First-principles data

| compound | symmetry | case | theory | remark | result | experiment |
|---|---|---|---|---|---|---|
| Ca3TiCBi2 | P-6m2 | Ge-for-Bi substitution, 1 out of 8 | DFT-PBE | - | substitutional energy 0.39 eV | - |
| ordered Sn0.5Ge0.5 (0001) surface | R-3m | H-terminated 14.1 Å slab | PBE+D3 | doubtful: it includes the strain energy of another functional's geometry | surface formation energy with respect to the bulk and H2 molecules 0.534 J/m2 | - |
| γ-NaFeO2 | - | Mn-for-Fe substitution, 1 out of 8 | DFT-PBEsol | - | net spin magnetization integrated over the cell 1 μB; largest single-site spin moment (m_max) 3.452 μB | - |
| Ni2GaSb | Pmn21 | - | DFT-PBEsol | - | a-axis length 3.666 Å; cell parameter along the b axis 5.513 Å; cell length c 5.834 Å; density ρ 8.701 g cm⁻³; nearest-neighbor distance averaged over all atoms 2.421 Å; shortest interatomic distance d_min 2.383 Å | - |
| ZrNCl | R-3m | - | rev-vdW-DF2 | - | computed minimum direct energy gap 2.123 eV | smallest direct gap = 3.4 eV (at an unstated temperature, by optical absorption) |
| SnCu | - | (10-10) film, thickness: approx. 7 Å | DFT-PBEsol | doubtful | electronic density of states near the Fermi level (within about 0.2 eV) 0.476 states/eV per atom | - |
| Ge2ZrTiO8 | P2/m | - | DFT-PBEsol | - | formation enthalpy -2.47 eV atom⁻¹ | - |
| Ti3Al | P63/mmc | (0001) surface, 6.9 Å film | DFT (LDA) | - | E_vac − E_F 4.40 eV | - |
| BaSrRu2O6 | Amm2 | neutral Ru self-interstitial, pure-element reservoirs, 30-atom supercell | MACE-MPA-0 (machine-learned potential) | - | formation energy E_f 2.55 eV | - |
| KSn2Cl5 | I4/mcm | In substituting for Sn, 25% In | RPBE | - | net spin magnetization integrated over the cell 1 μB; largest single-site spin moment (m_max) 0.399 μB | - |
| ordered W0.5Mo0.5O3 | Cmm2 | - | LAK | doubtful | CBM effective mass 0.43 m_e | - |
| orthorhombic PtSi | Pnma | (010) surface, 7.2 Å film | DFT-PBEsol | - | electronic density of states near the Fermi level (within about 0.4 eV) 0.394 states/eV per atom | - |